Calculated properties

Calculations on a W-on-I substitution (site 2 of 4) in triclinic NaAuI4O12 [P1] (1-in-8 replacement) with optB86b-vdW (remark: doubtful) yield a calculated maximum bandgap in the neighbourhood of the Fermi energy of 1.509 eV. When undoped NaAuI4O12 (P1) is measured, the band gap is 2.6 eV.
Calculations on monoclinic Cd3Zn3S2Se4 [Pm] with r²SCAN yield an effective mass of electrons of 0.13 m₀.
Calculations on trigonal CsPbTlBr6 [P312] with r²SCAN+rVV10 (remark: doubtful: it includes the strain energy of another functional's geometry) yield a ΔEf of -1.2 eV atom⁻¹.
With MS1, we obtain for a neutral S-on-W antisite (site 1 of 2) in orthorhombic NbW2MoS8 [Pmm2] (24-atom supercell, elemental reference states) (remark: doubtful: it includes the strain energy of another functional's geometry) a formation energy of 6.0 eV.
Calculations on a neutral Ar interstitial in InAlSe2 [Cc] (32-atom cell) with LDA (VWN) yield a calculated maximum bandgap in the neighbourhood of the Fermi energy of 0.501 eV and a calculated electronic gap between occupied and empty levels of 0.501 eV.
Calculations on a (11-20) slab of hexagonal lanthanum scandate [P-6m2] (thickness t = 8.9 Å) with HISS yield a conduction band minimum below the vacuum level of 4.0 eV.
With PBEsol, we obtain for a W-on-Ta substitution in trigonal barium cobalt tantalate [P-3m1] (1-in-4 replacement) a density of states within about 0.4 eV of the Fermi energy of 0.200 states/eV per atom, an electron spin polarization in an energy window around EF of -94.42 %, a net spin magnetic moment per cell of 5 μ_B and a maximum site-projected spin moment of 2.424 μ_B.
With MACE-MPA-0 (machine-learned potential), we obtain for TaNbSnO6 [C2] a shear sound speed (polycrystalline) of 2.567 km s⁻¹ and a Debye temperature from elastic wave velocities of 357.6 K.